DFT results

Task: estimate the sX-LDA result for trigonal BaLaZn<sub>2</sub>Si<sub>2</sub> (P-3m1) (-2% biaxial strain in the (0001) plane).
Answer: calculated energy gap 0.00 eV

Task: estimate the PBEsol result for KAuH2 (R-3m).
Answer: calculated minimum direct band gap 3.137 eV

Task: estimate the MACE-MPA-0 (machine-learned potential) result for BeInAlTe4 (I-4).
Answer: G<sub>VRH</sub> 19.58 GPa, Young's modulus (Voigt–Reuss–Hill average) 49.81 GPa, c<sub>11</sub> 50.67 GPa, c<sub>12</sub> 24.86 GPa, c<sub>13</sub> 30.62 GPa and c<sub>33</sub> 56.46 GPa

Q: What does TASK give for cubic cesium silver bismuth bromide?
A: The CBM effective mass is 0.31 m_0.

Q: What does PBEsol give for trigonal VTi<sub>2</sub>SiC<sub>4</sub> (P3m1) (on the lattice of TaTi2SiC4)?
A: The lowest optical phonon frequency at Γ (imaginary shown as negative) is 99.40 cm⁻¹.

Q: What does HISS give for chalcopyrite zinc tin antimonide (-1% uniaxial strain along [110])?
A: The average volume per atom is 30.9 A^3/atom.

Q: What does PET-OMAD-S (machine-learned potential) give for orthorhombic ScAlN<sub>2</sub> (Pmn2<sub>1</sub>)?
A: The heat of formation is -1.54 eV/atom.

Task: estimate the r2SCAN result for tetragonal Ni<sub>4</sub>CuAl<sub>3</sub> (P4/mmm).
Answer: DOS near E<sub>F</sub> (about ±0.2 eV) 0.450 states/eV per atom

Task: estimate the AM05 result for tetragonal KSr<sub>2</sub>Nb<sub>3</sub>O<sub>10</sub> (P4/mmm) (remark: doubtful).
Answer: directionally averaged hole effective mass (harmonic mean) 2.172 m_0

Q: What does PET-OMat-S (machine-learned potential) give for Zr5TiZn2In4 (I4/mmm)?
A: The average volume per atom is 20.5 A^3/atom.

Q: What does r2SCAN give for cubic TiZrZn<sub>2</sub> (Fm-3m)?
A: The heat of formation is -0.26 eV/atom.

Q: What does r2SCAN give for monoclinic MgSbSe<sub>2</sub>I (C2/m)?
A: The lattice parameter a is 13.54 Å, the cell parameter along the b axis is 4.058 Å, the lattice parameter c is 10.35 Å, the volumetric mass density is 5.037 g/cm³, the average nearest-neighbour interatomic distance is 2.702 Å and the lattice angle β of the conventional cell is 91.68 degrees.

Q: What does HSE06 give for orthorhombic HfSn<sub>2</sub> (Cmcm)?
A: The DOS near E<sub>F</sub> (about ±0.2 eV) is 0.292 states/eV per atom.

Task: estimate the PBEsol result for Ba10CaLa (I4/mmm) (-1% biaxial strain in the (100) plane).
Answer: lowest optical phonon frequency at Γ (imaginary shown as negative) 26.15 cm⁻¹

Task: estimate the PBEsol result for Ni3Sn-type MoRh<sub>3</sub>.
Answer: DOS near E<sub>F</sub> (about ±0.2 eV) 0.792 states/eV per atom

Q: What does r2SCAN+SOC give for Ti4MoPd (P4/mmm) (remark: doubtful: it includes the strain energy of another functional's geometry)?
A: The heat of formation is -0.24 eV/atom.

Task: estimate the vdW-DF3-opt2 result for monoclinic NaGaGeSe<sub>2</sub>S<sub>2</sub> (C2).
Answer: CBM effective mass 0.35 m_0

Experimentally, unstrained TiAu (Pm-3m) has a volume of 17.23 Å³/atom (diffraction).
Task: estimate the r2SCAN result for B11 TiAu (P4/nmm) (+0.8% uniaxial strain along [001]).
Answer: average volume per atom 16.9 A^3/atom

Task: estimate the PBEsol result for orthorhombic La<sub>2</sub>Ag<sub>2</sub>ZnHgGa<sub>4</sub> (C222).
Answer: DOS near E<sub>F</sub> (about ±0.2 eV) 0.375 states/eV per atom

Task: estimate the LDA result for orthorhombic ScO<sub>2</sub> (scandium dioxide) (Immm).
Answer: calculated energy gap 3.10 eV

Task: estimate the optPBE-vdW result for HgZnSSe (R3m) (-1.5% biaxial strain in the (0001) plane, other dimensions held).
Answer: lowest optical phonon frequency at Γ (imaginary shown as negative) 14.09 cm⁻¹

Task: estimate the PET-MAD-S 1.6 (machine-learned potential) result for CdLa2N2 (I4/mmm) (remark: doubtful: it relaxed to a cell whose proportions differ from the given one's by over 8%).
Answer: G<sub>VRH</sub> 43.88 GPa, Young's modulus (Voigt–Reuss–Hill average) 107.9 GPa, c<sub>11</sub> 171.5 GPa, c<sub>12</sub> 68.92 GPa, c<sub>13</sub> 34.74 GPa and c<sub>33</sub> 65.03 GPa

Task: estimate the PET-OMat-S (machine-learned potential) result for orthorhombic Al<sub>3</sub>PAsSb (Imm2).
Answer: heat of formation -0.37 eV/atom

Task: estimate the PBEsol result for orthorhombic Sc<sub>2</sub>TiN<sub>3</sub> (Immm) (on the lattice of Sc2ZrN3).
Answer: DOS near E<sub>F</sub> (about ±0.2 eV) 0.261 states/eV per atom, orientationally averaged unscreened plasma frequency 4.684 eV and direction-averaged ρλ 13.78 10⁻¹⁶ Ω m²

Task: estimate the HSE06 result for WS3 (P4/ncc) (remark: doubtful: it relaxed to a cell whose proportions differ from the given one's by over 8%).
Answer: average volume per atom 26.8 A^3/atom

Q: What does HISS give for tetragonal Sn<sub>3</sub>Ge<sub>5</sub> (P-4m2) (-0.75% biaxial strain in the (110) plane)?
A: The average volume per atom is 26.4 A^3/atom.

Task: estimate the r2SCAN-L result for rhombohedral Be<sub>5</sub>SSe<sub>4</sub> (R3m).
Answer: calculated minimum direct band gap 4.147 eV

Q: What does PBEsol give for orthorhombic BaSrLa<sub>2</sub>Pt<sub>8</sub> (Immm)?
A: The average volume per atom is 23.3 A^3/atom.

Q: What does PBEsol+D3 give for KLaS2 (R-3m) (+3% uniaxial strain along [1-100]) (remark: without LO-TO splitting)?
A: The highest-frequency Γ mode without LO–TO splitting is 238 cm⁻¹.

Task: estimate the r2SCAN result for TaVMn4Ga2 (I4/mmm) (remark: doubtful).
Answer: DOS near E<sub>F</sub> (about ±0.4 eV) 0.455 states/eV per atom, spin polarisation in the vicinity of the Fermi level 21.43 %, ω<sub>max</sub>(Γ) of the simulation cell 270.8 cm⁻¹ and highest spin moment of any atom 3.109 Bohr magnetons

Task: estimate the PBEsol result for tetragonal Mn<sub>3</sub>NiAs (P-4m2) (on the lattice of Mn3PtAs).
Answer: DOS near E<sub>F</sub> (about ±0.4 eV) 0.829 states/eV per atom, ω<sub>max</sub>(Γ) of the simulation cell 269.9 cm⁻¹ and highest spin moment of any atom 3.148 Bohr magnetons

Q: What does HSE06 give for trigonal SrOs<sub>2</sub>O<sub>6</sub> (P-31m)?
A: The average volume per atom is 14.0 A^3/atom.